formula & symmetry & system & experimental value & functional & result \\
\hline
CaIn2Te4 & No. 97 & - & - & hybrid DFT (HSE06) & electron band mass 0.23 m0 \\
Ag4Au4Al & Cm & +2% biaxial strain in the (001) plane, other dimensions held & - & hybrid DFT (HSE06) & calculated E_gap 0.00 eV \\
CaIn2CdCl6 & No. 146 & - & - & r²SCAN0 & calculated minimum direct band gap 5.458 eV \\
C26H26Br2N2S3 & P-1 & - & - & HSE06+D3(BJ) & calculated E_gap 1.55 eV \\
SbAlPAs & R3m & - & - & vdW-DF-C09 & electronic density of states near the Fermi level (within about 0.2 eV) 0.404 states/eV per atom; average Fermi velocity 8.771 10⁵ m/s \\
HgZnSeTe & No. 31 & uniaxial strain ε = -1% along [100] & - & DFT (r2SCAN) & maximum first-shell Hg–neighbour separation r_max 2.813 angstrom; mean transverse strain ε_trans 0.317 % \\
MnIrO4 & No. 10 & - & - & DFT (LDA) & electronic density of states near the Fermi level (within about 0.2 eV) 0.525 states/eV per atom; spin polarisation in the vicinity of the Fermi level 28.36 %; largest local magnetic moment (spin contribution) 2.762 μ_B \\
BaSrHf2O6 & No. 225 & - & - & MS1 & enthalpy of formation -3.51 eV atom⁻¹ \\
CdS & No. 160 & uniaxial strain ε = +3% along [1-100] & unstrained CdS (F-43m): volume 24.81 Å³/atom (diffraction) & hybrid DFT (HSE06) & volume per atom 25.8 Å3/atom \\
BaSnF6 & No. 225 & -0.8% equibiaxial strain in (111) & - & GW (G₀W₀@r²SCAN) & calculated minimum direct band gap 10.46 eV \\
Ti3SnO8 & P2 & - & - & rigid-ion Morse (force field) & volume per atom 10.8 Å3/atom \\
Sr2TeSe2 & No. 139 & - & - & vdW-DF-cx & calculated minimum direct band gap 1.350 eV \\